BaCuN (C2/c): calculated and measured properties

Volume. In the lab it is 20.67 Å³/atom (diffraction). Calculations give 21.25 Å³/atom with PET-OMat-S (machine-learned potential), 19.95 Å³/atom with PBEsol, 21.04 Å³/atom with PBE, 20.65 Å³/atom with r2SCAN and 20.29 Å³/atom with r2SCAN+rVV10.